First-principles data

Ag16Mg7HgGe8O32 [I-4]; DFT (r2SCAN); net spin moment 0.00 Bohr magnetons per atom
AgCdGaTe3 [Cm]; HSE06+D3; theoretical Eg 0.84 eV
PbGeS3 [P2_1/c]; a fit to the RPA's screening (on r2SCAN's bands); inverse range of the dielectric screening 1.22 Å⁻¹
LaCuW2O8 [P-1]; DD-RSH-CAM with spin-orbit coupling; theoretical DD-RSH-CAM direct–fundamental gap difference Eg,dir − Eg 0.03 eV
CsCl-type TiCo; DFT (r2SCAN); G 90 GPa; modulus of elasticity in tension 227 GPa [measured: shear modulus = 54 GPa, Young's modulus = 143 GPa]
AuS2Br [C222_1]; vdW-DF3-opt2; ρ 5.45 g/cm³; energy above the convex hull of competing phases 14 meV atom⁻¹
CeNiPb [Pnma]; DFT (r2SCAN); maximum magnetic moment on an individual atom 0.92 μB; saturation magnetisation μ_0M_s 0.00 T; unsigned degree of spin polarisation at EF 0.00 %; energy advantage of parallel spin alignment over the best alternative arrangement -4.2 meV per magnetic atom
DyNiSn4 [Cmmm]; DFT (r2SCAN); G 38 GPa; modulus of elasticity in tension 98 GPa
ordered Cd0.8Zn0.2S [I-4]; DFT (r2SCAN); net spin moment 0.00 Bohr magnetons per atom
chromium germanium carbide MAX phase(20-23) slab; DFT (r2SCAN); γ_surf 1.71 J/m^2
Ag2BiGa2Al7S16 [C2]; hybrid DFT (HSE06); theoretical Eg 1.91 eV
Tm3CrO6 [R-3]; r2SCAN+U; ρ 8.49 g/cm³; energy above the convex hull of competing phases 16 meV atom⁻¹